Simulation summary

Within GGA-PBEsol, Cu2InGaS4 in I-4 is found to have a cell volume per atom of 19.5 Å^3/atom.
Within PET-OMat-S (machine-learned potential), Ni₃Cu₃Al₂ in No. 115 (-1.5% biaxial strain in the (110) plane) is found to have a cell volume per atom of 11.6 Å^3/atom.
Within MACE-MPA-0 (machine-learned potential), Al₄GeO₈ in No. 12 is found to have a cell volume per atom of 10.2 Å^3/atom.
Within GGA-PBE, HfMoC in No. 62 is found to have a cell volume per atom of 14.3 Å^3/atom.
ordered Cd₀.₂₅Zn₀.₇₅O in No. 156 was studied in GGA-PBE, where its cell volume per atom equals 13.2 Å^3/atom.
Within GGA-PBEsol, Hf₂TiVO₈ in No. 8 (-1% biaxial strain in the (100) plane) is found to have a cell volume per atom of 12.8 Å^3/atom.
In2BP2As in P3m1 was studied in GGA-PBEsol, where its cell volume per atom equals 21.4 Å^3/atom.
Ba2SrIrO6 in Fm-3m was studied in GGA-PBEsol (remark: not the ground state), where its cell volume per atom equals 15.5 Å^3/atom. Measurements on Ba2SrIrO6 (R-3m) find a volume of 15.63 Å³/atom (298 K, diffraction).
ordered Mg₀.₂₅Zn₀.₇₅O in No. 38 was studied in CHGNet 0.3.0 (machine-learned potential), where its cell volume per atom equals 12.9 Å^3/atom.
Within GGA-PBEsol, wurtzite GaP in P63mc (at 2 GPa) is found to have a cell volume per atom of 19.7 Å^3/atom. Measurements on GaP (F-43m) at ambient pressure find a volume of 20.24 Å³/atom (diffraction).
Within MACE-MPA-0+D3(BJ) (machine-learned potential), HfGeO4 in Pmn21 is found to have a cell volume per atom of 11.0 Å^3/atom. Experimentally, HfGeO4 (I41/a) has a volume of 10.34 Å³/atom (diffraction).
Na2Te in Fm-3m was studied in PET-OMat-S (machine-learned potential), where its cell volume per atom equals 32.9 Å^3/atom. Experimentally, it has a volume of 32.60 Å³/atom (diffraction).
Within LDA, Fe₅Ni₃ in No. 65 (+2.4% biaxial strain in the (100) plane) (remark: doubtful) is found to have a cell volume per atom of 10.5 Å^3/atom.
Within GGA-PBE, Rb₂SrSnIBr₅ in No. 47 is found to have a cell volume per atom of 43.8 Å^3/atom.
Within PET-OMat-S+D3(BJ) (machine-learned potential), ZrSnS₃Se in No. 156 (-0.75% uniaxial strain along [1-100]) is found to have a cell volume per atom of 22.7 Å^3/atom.
CsMnBi in No. 129 was studied in GGA-PBE, where its cell volume per atom equals 36.9 Å^3/atom.
Within PET-MAD-S 1.6 (machine-learned potential), Sr2TiSnO6 in P4/mmm (at 4 GPa) is found to have a cell volume per atom of 12.4 Å^3/atom.
Within rigid-ion Morse (force field), Ba2ZrTiO6 in Amm2 (remark: doubtful) is found to have a cell volume per atom of 13.9 Å^3/atom.
Within GGA-PBEsol, In₂NSb in No. 156 is found to have a cell volume per atom of 22.6 Å^3/atom.
Within r²SCAN, perovskite CdVO₃ is found to have a cell volume per atom of 10.6 Å^3/atom.
α-elemental gadolinium was studied in CHGNet 0.3.0 (machine-learned potential), where its cell volume per atom equals 33.1 Å^3/atom. When it is measured, the volume is 33.10 Å³/atom (diffraction).
In2GaAlP4 in Cm (-3% biaxial strain in the (001) plane) was studied in GFN1-xTB (tight binding), where its cell volume per atom equals 23.1 Å^3/atom.
β1-NiZn in No. 123 was studied in GGA-PBEsol, where its cell volume per atom equals 11.5 Å^3/atom. Measurements on it find a volume of 12.19 Å³/atom (diffraction).
Within r²SCAN, CSi₃O₈ in No. 156 is found to have a cell volume per atom of 15.0 Å^3/atom.